Calculated properties

When a neutral Al vacancy defect (site 1 of 4) in Ga<sub>4</sub>Al<sub>4</sub>As<sub>7</sub>Sb [#8] (32-atom simulation cell, with respect to the elemental phases) is calculated with MACE-MPA-0 (machine-learned potential), the E<sub>f</sub> is 3.07 eV.
We ran SevenNet-0 (machine-learned potential) on zincblende CdTe and found that its cell volume per atom is 36.4 Å^3/atom. Experimentally, CdTe (F-43m) has a volume of 34.01 Å³/atom (diffraction).